CaMgPH (R-3m, No. 166) | MACE-MPA-0 (machine-learned potential) (remark: without LO-TO splitting) | ω_max(Γ) 1097 cm^-1
Cu2TiP2 (P-3m1) | PBEsol | stiffness matrix element C33 223.8 GPa | stiffness matrix element C44 70.28 GPa | νH 0.299 | polycrystalline P-wave velocity 6.459 km s⁻¹ | vt (polycrystal) 3.457 km s⁻¹ | θD from the mean sound velocity 477.6 K
anti-ThCr2Si2-type La2BiO2, under biaxial strain of -1.6% in the (001) plane | PBEsol | DOS within ~0.2 eV of EF 0.150 states/eV per atom | energy relative to the unstrained structure 5.075 meV/atom | mean biaxial stress (tension positive) -2.284 GPa
LaAg2Ga2 (I4/mmm, No. 139) | r2SCAN | electrical resistivity at 300 K 18.7 micro-ohm cm
GaO (Immm) | WC | atomic volume 13.7 Å³/atom
Ba2BiNbO6 (C2/m, No. 12), -0.8% [001] uniaxial strain | PBEsol | calculated band gap 2.01 eV [lab value: Ba2BiNbO6 (double perovskite, R-3): band gap = 2.8 eV (film, 300 K, UV-vis-NIR absorption)]
Ti6Nb2VZn3 (Cmmm), +1.2% biaxial strain in the (001) plane | r2SCAN | longest V–neighbour distance in the first coordination sphere 3.237 Å | strain along the (001) plane normal -1.629 %
In2Sb2S3Se3 (R3m) | r²SCAN+D3(BJ) | atomic volume 24.8 Å³/atom
AuIn5 (P4/mmm, No. 123) | LDA | DOS within ~0.2 eV of EF 0.413 states/eV per atom
Ba3La (P-6m2, No. 187) | HSE06 (remark: without LO-TO splitting) | ω_max(Γ) 87 cm^-1
Ga4Al2N3P3 (P3m1, No. 156) | PBEsol | B0 117 GPa
Pd3InSn2 (Cmmm, No. 65) | HISS | calculated band gap 0.00 eV